First-principles data

Task: estimate the r2SCAN+rVV10 result for Gd2NBr2 (R-3m).
Answer: maximum on-site magnetic moment 7.05 μ_B, volume magnetization μ0M 1.52 T, abs(P(EF)) 82 % and FM stabilisation energy against the most favourable competing order 0.1 meV per magnetic atom

Q: What does r2SCAN give for Ti3Re3Si2B (P3)?
A: The atomic volume is 13.5 Å3/atom.

Task: estimate the HSE06 result for Cs3Al2F9 (R3m).
Answer: computed smallest direct band-gap energy Eg,dir 9.28 eV

Task: estimate the PBE result for CsInI4 (I41).
Answer: formation energy -0.91 eV atom⁻¹

Q: What does r2SCAN give for LiBaNbO4 (P4/nmm)?
A: The formation energy is -2.90 eV atom⁻¹.

Task: estimate the HSE06 result for Ca2AlTaO6 (R-3).
Answer: atomic volume 11.1 Å3/atom

Q: What does r2SCAN give for UFe2Si2 (I4/mmm)?
A: The formation energy is -0.42 eV atom⁻¹.

Task: estimate the HSE06+D3 result for zinc aluminum selenide (ZnAl2Se4) (Fd-3m).
Answer: magnetic moment 0.00 μB/atom

Task: estimate the r2SCANh result for defect chalcopyrite mercury thiogallate (I-4).
Answer: computed smallest direct band-gap energy Eg,dir 2.67 eV, ρ 4.88 g/cm³ and formation energy with respect to competing phases -30 meV atom⁻¹
Experiment gives HgGa2S4 (I-4) a smallest direct gap of 2.84 eV and a density of 5 g/cm³ (defect chalcopyrite).

Q: What does r2SCAN give for LaZnGa (P63/mmc)?
A: The ρ is 6.46 g/cm³, the formation energy with respect to competing phases is 23 meV atom⁻¹, the cohesive energy Ec is 3.35 eV atom⁻¹ and the N(EF) is 0.37 per eV per atom.

Task: estimate the r2SCAN result for Zn2Mn3OsO8 (R-3m).
Answer: magnetic moment 0.79 μB/atom

Q: What does r2SCAN give for andreyivanovite (CrFeP) (Pnma) (no spin)?
A: The atomic volume is 10.7 Å3/atom.
In the lab, CrFeP (Pnma) shows a volume of 11.55 Å³/atom (diffraction).

Q: What does r2SCAN+rVV10 give for NbNF (Pmmn)?
A: The atomic volume is 12.6 Å3/atom.

Q: What does r2SCAN+rVV10 fit to orders, Monte Carlo give for Ca3Fe2O5Br2 (I4/mmm) (transition: Néel)?
A: The antiferromagnetic ordering temperature T_N by total-energy mapping is 714 K.

Task: estimate the PBE result for HoAl3C3 (P63/mmc).
Answer: ρ 5.32 g/cm³, formation energy with respect to competing phases -59 meV atom⁻¹ and N(EF) 0.02 per eV per atom

Q: What does r2SCAN give for NpCoGe (Pnma)?
A: The ρ is 11.44 g/cm³, the formation energy with respect to competing phases is -31 meV atom⁻¹, the cohesive energy Ec is 4.81 eV atom⁻¹ and the N(EF) is 0.78 per eV per atom.

Q: What does r2SCAN+U give for Li13Cr5O18 (C2/c)?
A: The ρ is 3.57 g/cm³ and the formation energy with respect to competing phases is 50 meV atom⁻¹.

Q: What does r2SCAN give for Tl2Si(BO3)2 (R-3m)?
A: The atomic volume is 13.5 Å3/atom.

Task: estimate the HSE06 result for SrYb3F8 (Pm-3m).
Answer: computed smallest direct band-gap energy Eg,dir 2.06 eV, ρ 6.92 g/cm³ and formation energy with respect to competing phases 2 meV atom⁻¹

Q: What does r2SCAN give for TiCuSn (P63mc)?
A: The atomic volume is 16.8 Å3/atom.

Q: What does r2SCAN give for BaP2N4 (P-62m)?
A: The G is 65 GPa and the Young modulus is 166 GPa.

Task: estimate the HSE06 result for KHg2InO4 (P2/m).
Answer: computed smallest direct band-gap energy Eg,dir 2.66 eV

Task: estimate the PBE result for ZnSO2 (I-42d).
Answer: computed electronic band gap 3.34 eV

Q: What does r2SCAN+rVV10 give for Cu2TcBr6 (R-3)?
A: The magnetic moment is 0.00 μB/atom.

Task: estimate the r2SCAN result for Ta2RuB2 (I4/mmm).
Answer: atomic volume 13.1 Å3/atom

Q: What does r2SCAN+rVV10 give for Zr2As4O13F2 (C2)?
A: The ρ is 3.62 g/cm³ and the cohesive energy Ec is 5.15 eV atom⁻¹.

Q: What does r2SCAN+U give for CaCrRhO4 (P21/m)?
A: The maximum on-site magnetic moment is 2.46 μ_B, the volume magnetization μ0M is 0.00 T and the FM stabilisation energy against the most favourable competing order is -24 meV per magnetic atom.

Task: estimate the PBE result for ScWC (P4/nmm).
Answer: ρ 9.59 g/cm³, cohesive energy Ec 6.57 eV atom⁻¹ and N(EF) 0.78 per eV per atom

Q: What does r2SCAN+rVV10 give for ordered AgIn0.5Al0.5Se2 (P2221)?
A: The atomic volume is 25.9 Å3/atom.

Q: What does r2SCAN+U give for Ni2PdO4 (P4/mmm)?
A: The maximum on-site magnetic moment is 1.72 μ_B, the volume magnetization μ0M is 0.00 T, the abs(P(EF)) is 0.0 % and the FM stabilisation energy against the most favourable competing order is -24 meV per magnetic atom.

Q: What does PBE give for NaRh3O4 (Pm-3n)?
A: The ρ is 7.24 g/cm³, the formation energy with respect to competing phases is 58 meV atom⁻¹, the cohesive energy Ec is 4.67 eV atom⁻¹ and the N(EF) is 1.07 per eV per atom.

Q: What does r2SCAN give for In2Ti3TeO12 (C2)?
A: The formation energy is -2.42 eV atom⁻¹.